| Formula | Symmetry | System | Functional | Remark | Result | measured |
|---|---|---|---|---|---|---|
| Ca₃PtO₄ | I4/mmm, No. 139 | - | RS-DDH | - | theoretical smallest valence-to-conduction band gap at the same k-point 4.438 eV | - |
| CaY₂S₃O | Cm, No. 8 | - | r2SCAN+D3(BJ)-ATM | - | theoretical smallest valence-to-conduction band gap at the same k-point 2.992 eV | - |
| cubic magnesium hexafluorozirconate | - | - | HSE06 | - | theoretical smallest valence-to-conduction band gap at the same k-point 9.193 eV | - |
| Ca₃BBiO₃ | P6₃/mmc, No. 194 | - | HSE06 | - | theoretical smallest valence-to-conduction band gap at the same k-point 2.581 eV | - |
| VCoSi | F4̄3m, No. 216 | - | AM05 | - | theoretical smallest valence-to-conduction band gap at the same k-point 1.031 eV | - |
| Cd₃Se₂Te | P3m1, No. 156 | biaxial ε_∥ = +3%, (0001) plane | HSE06 | - | theoretical smallest valence-to-conduction band gap at the same k-point 1.047 eV; strain energy per atom 13.19 meV/atom; ⟨σ_∥⟩ (tension positive) 2.201 GPa | - |
| LaPbSbO₆ | P312, No. 149 | at 20 gigapascals | GW (G0W0@HSE06) | - | theoretical smallest valence-to-conduction band gap at the same k-point 5.026 eV | - |
| RbY₂TlS₄ | P6̄m2, No. 187 | - | HSE06 | - | theoretical smallest valence-to-conduction band gap at the same k-point 3.689 eV; hole conductivity effective mass (directional harmonic mean) 0.973 m_e | - |
| ordered InP₀.₈Sb₀.₂ | I4̄, No. 82 | - | BEEF-vdW | - | theoretical smallest valence-to-conduction band gap at the same k-point 0.373 eV | - |
| SrPb2O2Br2 | C2/m | - | rVV10 | - | theoretical smallest valence-to-conduction band gap at the same k-point 2.290 eV | - |
| Rb₂AsCl₅ | I4mm, No. 107 | - | M06-SX | - | theoretical smallest valence-to-conduction band gap at the same k-point 4.636 eV | - |
| Ta₂O₅ (tantalum pentoxide) | Cmmm, No. 65 | [001]–[100] shear strain: +1.5% | DSH | - | theoretical smallest valence-to-conduction band gap at the same k-point 5.219 eV | unstrained Ta2O5 (Amm2): band gap 4.0 eV (powder, diffuse reflectance) |
| Rb₂AgInCl₆ | Fm3̄m, No. 225 | at the lattice parameters of Rb₂AgGaCl₆ | r²SCAN | - | theoretical smallest valence-to-conduction band gap at the same k-point 1.492 eV | - |
| Sr₂LaBiO₆ | R3̄, No. 148 | - | PBEsol | - | theoretical smallest valence-to-conduction band gap at the same k-point 2.499 eV | - |
| CuInSe₂ (copper indium diselenide) | Pm, No. 6 | at 0.5 gigapascals | vdW-DF2 | doubtful: the gap is so narrow that the bands may be crossed or inverted | theoretical smallest valence-to-conduction band gap at the same k-point 0.111 eV | CuInSe2 (chalcopyrite, I-42d) at ambient pressure: band gap 1.02 eV |
| Ba2LuTaO6 | Fm-3m | - | mBJ | doubtful: the cell's symmetry or starting geometry may have kept it from a lower structure | theoretical smallest valence-to-conduction band gap at the same k-point 4.742 eV | - |